Computed values

* CsAl2I6F [No. 205]: DD-r2SCANH with spin-orbit coupling computed electronic band gap 6.16 eV
* Zn9Ga4Te11 [Pm], (110) surface: r2SCAN meta-GGA surface energy γ 0.37 J/m2
* Mo3ReC4 [No. 187]: r2SCAN meta-GGA formation enthalpy -0.13 eV atom⁻¹
* Mg4Ti7VO16 [No. 166]: r2SCAN meta-GGA formation enthalpy -3.08 eV atom⁻¹
* (100)-oriented Y8CoAl7W8O48 surface [No. 1], spin-restricted: r2SCAN+rVV10 (remark: may be polar) surface energy γ 1.91 J/m2
* Ti2Ta8O [C2/m]: r2SCAN meta-GGA shear modulus G 62 GPa, elastic modulus (E) 167 GPa
* Sn3TeS5 [No. 24]: r2SCAN+rVV10 density 4.03 g/cm^3, energy above the lowest-energy combination of other phases 111 meV per atom, cohesive energy 3.50 eV atom⁻¹
* BaCuF4 [No. 140]: r2SCAN+U volume per atom 16.4 Å³ per atom; vs observed: BaCuF4 (Cmc21): volume 14.46 Å³/atom (diffraction)